DFT results

Compound  Space group  Case  Functional  Calculated widest gap near the Fermi level [eV]  Calculated gap between filled and empty levels [eV]  measured
HfZrO4  I41/a, tetragonal  Hf(i)⁰ center, 24-atom supercell  HSE06@PBE  3.542  1.350  -
CuAu-type CuInSe2  -  He(i)⁰ center, 32-atom supercell  HSE06  0.759  0.759  undoped CuInSe2 (chalcopyrite, I-42d): band gap 1.01 eV (300 K)
L-SbOF  -  V(O)⁰ center, 24-atom supercell  HSE06@PBE  2.248  2.248  -
Al3PAs2  P3m1, trigonal  V(Al)⁰ center (next to 3 As and 1 P), 24-atom supercell  PBEsol  0.964  0.000  -
SnGeS3Se  P1  Cl substituting for S (site 1 of 3), 1 in 18  PBEsol  0.748  0.185  -
GeSSe  Cc, monoclinic  Sb(Se) center, doped with 8.33% antimony  PBEsol  0.550  0.289  -
MgZn2O3  R3, rhombohedral  -  mBJ  3.311  3.311  MgZn2O3 (alloy, P63mc): band gap 3.99 eV (film, optical transmission)
Ga3Al3P4As2  Pmm2, orthorhombic  Sb(As) center (site 2 of 2), on 1 of 4 sublattice sites  HSE03  1.604  1.604  -
β-Si3N4  P63/m, hexagonal  O(N) center (site 2 of 2), on 1 of 16 sublattice sites  PBEsol  3.517  0.000  undoped Si3N4 (amorphous): band gap 5.0 eV (298 K)
wurtzite SnC  -  -  PBEsol  0.966  0.966  -
SnGeSSe  R3m  neutral Se interstitial, 28-atom cell  PBE  0.202  0.202  -
Na3AsSe3  P213  S substituting for Se, 1 in 12  mBJ  2.703  2.703  -
Sc2AlN3  C2/m, monoclinic  Al(Sc)⁰ center (site 1 of 2), 24-atom supercell  HSE06  1.788  1.788  -
Cd4Zn2SSe5  P3m1  -  HSE06@PBE  1.504  1.504  -
wurtzite BN  -  -  HSE06@PBE  6.602  6.602  BN (hexagonal, P63/mmc): band gap 6.4 eV (approximate)
InScN2  P4/mmm  -  PW91  0.601  0.601  -